{"compound": "Hf2V3Si", "space_group": "P63/mmc", "system": "no spin", "method": "r²SCAN", "theoretical Eg [eV]": 0.00}
{"compound": "InGaHf3N3SeBr", "space_group": "P-3", "method": "r²SCAN+rVV10", "theoretical Eg [eV]": 0.00}
{"compound": "Rb₃KBa₄Ti₄Nb₄O₂₄", "space_group": "P3m1", "method": "r²SCAN", "piezoelectric d coefficient for hydrostatic loading [pC/N]": 22.3, "minimum principal piezoelectric strain coefficient for a field along the polar axis [pC/N]": 4.6, "max. piezoelectric shear coefficient d_shear [pC/N]": 53.6, "max. thickness-shear k² [%]": 27.6}
{"compound": "RaCr2VO6", "space_group": "Cmc21", "system": "temperature: 300", "method": "r²SCAN+U", "r2SCAN+U BTE 4ph share of heat-carrying phonon scattering at T = 300 K [%]": 5.3, "Λ50 (r2SCAN+U phonon BTE, 300 K) [nm]": 16.8}
{"compound": "nickel boride (Ni₂B)", "space_group": "Fddd", "experiment": "Ni2B (tetragonal, I4/mcm): density 8.05 g/cm³ (theoretical density)", "method": "r²SCAN", "ρ_calc [g cm⁻³]": 8.31, "energy above the convex hull of competing phases [meV atom⁻¹]": 24, "E_coh [eV per atom]": 5.43, "DOS at the Fermi level [per eV per atom]": 0.62}
{"compound": "Ag₂AuGe₂Si₃P₆", "space_group": "I4̄2m", "system": "temperature: 900, bands: hse06, doping: 19", "method": "Boltzmann transport with scattering in proportion to the density of states (r²SCAN's bands fitted to HSE06's, with spin-orbit coupling)", "thermoelectric power for 10¹⁹ electrons/cm³ at 900 K in the DOS scattering model [μV K⁻¹]": -297, "S (p = 10¹⁹ cm⁻³, T = 900 K, 1/τ ∝ DOS) [μV K⁻¹]": 325}
{"compound": "cesium cobalt manganese oxide (CsCoMn₂O₆)", "space_group": "C2/m", "system": "temperature: 300", "method": "Boltzmann equation in r²SCAN+U", "remark": "without scattering by spins", "directionally averaged κL at 300 K (BTE, r2SCAN+U) [W m-1 K-1]": 28.27, "lowest directional κL at 300 K (r²SCAN+U) [W m-1 K-1]": 1.59, "κL,max/κL,min (r2SCAN+U, 300 K)": 26.9}
{"compound": "gallium nitride (Ga₆N)", "space_group": "Immm", "method": "HSE06", "theoretical Eg [eV]": 0.00}
{"compound": "lithium tantalum tungsten nitride (LiTaW₃N₆)", "space_group": "P6₃22", "method": "r²SCAN", "volume [Å³/atom]": 10.2}
{"compound": "Li15Mg9Pd11AgSn12", "space_group": "P3m1", "method": "r²SCAN+rVV10", "net spin moment [μB/atom]": 0.00}
{"compound": "CdZnSbAs", "space_group": "P21/c", "method": "r²SCAN", "theoretical Eg [eV]": 0.00}
{"compound": "Hg2CdZnTe4", "space_group": "I-42m", "method": "r²SCAN+rVV10", "net spin moment [μB/atom]": 0.00}
{"compound": "cristobalite-like GeSe₂", "space_group": "I4̄2d", "experiment": "GeSe2 (P21/c): band gap 2.5 eV (crystalline); GeSe2 (amorphous): optical gap 2.1 eV (298 K)", "method": "HSE06", "theoretical Eg^dir [eV]": 2.71, "theoretical electronic band gap Eg with SOC included [eV]": 2.30}
{"compound": "cubic spinel Zn₂GeO₄", "experiment": "Zn2GeO4 (R-3): bulk modulus 117.8 GPa (powder, 295 K, synchrotron X-ray diffraction in a diamond anvil cell)", "method": "r²SCAN", "compression modulus [GPa]": 195}
{"compound": "yttrium ruthenium boride (Y₂RuB₆)", "space_group": "Pbam", "method": "r²SCAN", "compression modulus [GPa]": 206}
{"compound": "intermetallic PrAu₃Tl₂", "space_group": "P6₃/mmc", "method": "PBEsol", "modulus of rigidity [GPa]": 15, "elastic modulus (E) [GPa]": 42}
{"compound": "intermetallic CoIr₄", "space_group": "I4/m", "method": "r²SCAN", "ρ_calc [g cm⁻³]": 20.15, "energy above the convex hull of competing phases [meV atom⁻¹]": 6, "E_coh [eV per atom]": 6.64, "DOS at the Fermi level [per eV per atom]": 0.77}
{"compound": "silver indium rhodium oxide (Ag₂InRhO₄)", "space_group": "P3̄1m", "method": "HSE06", "theoretical Eg^dir [eV]": 2.30, "ρ_calc [g cm⁻³]": 7.56}
{"compound": "BaInP2N5", "space_group": "P212121", "method": "HSE06", "theoretical Eg [eV]": 3.77}
{"compound": "Cs₂SnBr₂F₂", "space_group": "Pnma", "system": "(1 1 1) surface plane", "method": "r²SCAN", "surface energy γ [J/m2]": 0.16}
{"compound": "chalcopyrite ZnGeN₂", "system": "temperature: 300, bands: hse06, carriers: holes, doping: 19", "method": "strained cells' levels (r²SCAN, without spin-orbit coupling)", "hole deformation potential Ξh [eV]": 1.0}
{"compound": "CdGe₇Te₈", "space_group": "R3m", "system": "temperature: 300", "method": "Boltzmann equation in r²SCAN+rVV10", "BTE-calculated mean phonon thermal conductivity κph at 300 K using the r²SCAN functional [W m-1 K-1]": 1.20, "κ_lat along the lowest-conductivity axis (T = 300 K, BTE, r²SCAN) [W m-1 K-1]": 0.94, "κL anisotropy (max/min) at 300 K from the r²SCAN phonon BTE": 1.42, "r2SCAN BTE mode-averaged phonon linewidth normalized by frequency at 300 K [%]": 2.70}
{"compound": "magnesium ruthenium selenide (MgRuSe₄)", "space_group": "Pna2₁", "method": "r²SCAN", "ρ_calc [g cm⁻³]": 6.11, "E_coh [eV per atom]": 3.69}
{"compound": "zinc beryllium sulfide (ZnBeS₂)", "space_group": "P4̄m2", "system": "(1 0 0) surface plane", "method": "r²SCAN", "surface energy γ [J/m2]": 0.60}